First-principles data

In6S7 in P2_1/m, No. 11 | DFT-r2SCAN (remark: without LO-TO splitting) | highest phonon wavenumber at q = 0 (without LO–TO splitting): 316 cm⁻¹
Sr2YCu2MnO7 in Ima2, No. 46 | r²SCAN+U (remark: without LO-TO splitting) | highest phonon wavenumber at q = 0 (without LO–TO splitting): 650 cm⁻¹
CrVO4-type VPO4 in Cmcm | PBEsol+U (remark: without LO-TO splitting) | highest phonon wavenumber at q = 0 (without LO–TO splitting): 1112 cm⁻¹
perovskite RbCoF3 | r²SCAN+U (remark: without LO-TO splitting) | highest phonon wavenumber at q = 0 (without LO–TO splitting): 391 cm⁻¹; vs experimental value: highest zone-centre phonon 372.6 cm⁻¹ (infrared reflectivity fit)
MgCdTe2 in Cm | r²SCAN+rVV10 (remark: without LO-TO splitting) | highest phonon wavenumber at q = 0 (without LO–TO splitting): 264 cm⁻¹
tavorite V(PO4)F | r²SCAN+U (remark: without LO-TO splitting) | highest phonon wavenumber at q = 0 (without LO–TO splitting): 1153 cm⁻¹
Cu2MnAlTe4 in I-42m, No. 121 | r²SCAN+rVV10 (remark: without LO-TO splitting) | highest phonon wavenumber at q = 0 (without LO–TO splitting): 311 cm⁻¹
Y6RhO12 in R-3, No. 148 | DFT-r2SCAN (remark: without LO-TO splitting) | highest phonon wavenumber at q = 0 (without LO–TO splitting): 650 cm⁻¹
Fe-langasite Ba3Fe3NbSi2O14 | r²SCAN+U (remark: without LO-TO splitting) | highest phonon wavenumber at q = 0 (without LO–TO splitting): 987 cm⁻¹
K2SeBr6 in Fm-3m | r²SCAN+rVV10 (remark: has imaginary modes; without LO-TO splitting) | highest phonon wavenumber at q = 0 (without LO–TO splitting): 224 cm⁻¹
HgIn2Te2 in P2_1/m, No. 11 | r²SCAN+rVV10 (remark: without LO-TO splitting) | highest phonon wavenumber at q = 0 (without LO–TO splitting): 125 cm⁻¹
MnAl2Te4 in I-42m | r²SCAN+rVV10 (remark: without LO-TO splitting) | highest phonon wavenumber at q = 0 (without LO–TO splitting): 355 cm⁻¹
Mg3WO6 in P21/c | DFT-r2SCAN (remark: has imaginary modes; without LO-TO splitting) | highest phonon wavenumber at q = 0 (without LO–TO splitting): 834 cm⁻¹
t-BaSnF4 | r²SCAN+rVV10 (remark: without LO-TO splitting) | highest phonon wavenumber at q = 0 (without LO–TO splitting): 457 cm⁻¹; vs experimental value: highest zone-centre phonon 467 cm⁻¹ (powder, Raman at ambient pressure)
ZnTiF6·6H2O in R-3 | r²SCAN+rVV10 (remark: without LO-TO splitting) | highest phonon wavenumber at q = 0 (without LO–TO splitting): 3651 cm⁻¹
Gd3NbO7 in P-1, No. 2 | DFT-r2SCAN (remark: without LO-TO splitting) | highest phonon wavenumber at q = 0 (without LO–TO splitting): 850 cm⁻¹